Within r2SCAN+U, Fe2O3 in P-3m1 is found to have a density of 4.90 g/cm³ and an energy above competing phases of 60 meV/atom. In the lab, Fe2O3 (hematite, R-3c) shows a density of 5.27 g/cm³ (initial density before shock).

Within r2SCAN, Ba2ZrReO6 in P4/mmm is found to have a density of 7.67 g/cm³ and a cohesive energy of 6.38 eV/atom.

Cs2Nb3Tc3Se6 in P-6 was studied in r2SCAN+rVV10, where its volume equals 25.6 Å³/atom.

CoH in P63mc was studied in r2SCAN, where its largest atomic moment equals 1.51 μB, its magnetisation equals 1.35 T, its size of the spin polarisation at Fermi level equals 64 % and its lead of parallel spins over the best other order equals 17 meV per magnetic atom. In the lab, CoH (Fm-3m) shows an ordered moment of 1.3 μB (powder, for Co).

Within HSEsol, Cs2AgAuCl6 in I4/mmm is found to have a calculated least direct gap of 1.58 eV, a calculated band gap with spin-orbit coupling of 1.57 eV, a density of 4.46 g/cm³ and an energy above competing phases of -14 meV/atom.

Sr2GaPaO6 in P2_1/c was studied in r2SCAN, where its net moment equals 0.00 μB/atom.

Within r2SCAN, LaZrPN4 in P2_1/m is found to have a net moment of 0.00 μB/atom.

Within r2SCAN, Ba2Sr2Zr5O14 in Cmmm is found to have a calculated band gap of 3.55 eV.

CsCrZrF7 in Amm2 was studied in r2SCAN+U, where its largest atomic moment equals 3.21 μB, its magnetisation equals 0.00 T and its lead of parallel spins over the best other order equals -6 meV per magnetic atom.

Within r2SCAN, Rb3N2Br9 in P4/mmm is found to have a volume of 42.2 Å³/atom.

Within r2SCAN, CaRhTeO6 in P312 is found to have an energy of formation of -1.61 eV/atom.

Within PBE, FeIr in P4/mmm is found to have a largest atomic moment of 2.61 μB, a magnetisation of 0.00 T, a size of the spin polarisation at Fermi level of 0.0 % and a lead of parallel spins over the best other order of -125 meV per magnetic atom.

Within r2SCAN, Y2Mn2GaGe3 in I-4m2 is found to have a density of 6.27 g/cm³, an energy above competing phases of 10 meV/atom, a cohesive energy of 4.28 eV/atom and a states at Fermi level of 0.32 per eV per atom.

lacunar spinel AlMo4S8 in F-43m was studied in r2SCAN, where its density equals 4.73 g/cm³, its energy above competing phases equals -27 meV/atom and its cohesive energy equals 4.81 eV/atom.

VO2(R) was studied in r2SCAN+U, where its spin polarisation of a current along its best direction equals 0.0 %, its largest altermagnetic splitting equals 0.00 eV, its mean altermagnetic splitting equals 0.000 eV and its lead of the best altermagnetic order over the best other equals -24.7 meV per magnetic atom.

Sc5Sn3 in Pbam was studied in r2SCAN (remark: the magnetic order is undecided), where its largest atomic moment equals 0.53 μB, its magnetisation equals 0.14 T, its size of the spin polarisation at Fermi level equals 42 % and its lead of parallel spins over the best other order equals 4 meV per magnetic atom.

Sr2MnSbO6 in I4/m was studied in PBE, where its density equals 5.78 g/cm³, its energy above competing phases equals 41 meV/atom and its cohesive energy equals 5.01 eV/atom.

Li8Tc6O25 in P1 (element: Li, temperature: 600, vacancies: 2) was studied in PET-MAD corrected by r2SCAN, by classical dynamics (remark: an upper limit), where its log10 of Li's tracer diffusion coefficient (or its upper limit) at 600 K with 2% of its sites empty, in dynamics under a potential corrected by DFT equals -6.05 cm²/s and its log10 of Li's ionic conductivity (or its upper limit) at 600 K with 2% of its sites empty, in dynamics under a potential corrected by DFT equals -1.41 S/cm.

Within r2SCAN+U, CrTi2O5 in C2/m is found to have a volume of 11.4 Å³/atom. As measured, CrTi2O5 (C2/c) has a volume of 10.37 Å³/atom (diffraction).

CdZnSiTe4 in I-4 was studied in HSEsol, where its energy of formation equals -0.36 eV/atom.

Na2Ba4W2O11 in Amm2 was studied in r2SCAN, where its density equals 6.35 g/cm³, its energy above competing phases equals -49 meV/atom and its cohesive energy equals 5.80 eV/atom.

Within r2SCAN, AlCrVSe4 in Pmc2_1 is found to have a density of 4.78 g/cm³, an energy above competing phases of 48 meV/atom and a cohesive energy of 4.06 eV/atom.

Within r2SCAN, FeIrAs4 in P2/m is found to have an energy of formation of -0.30 eV/atom.

Within r2SCAN+U, SnVF5 in Ima2 is found to have an energy of formation of -2.82 eV/atom.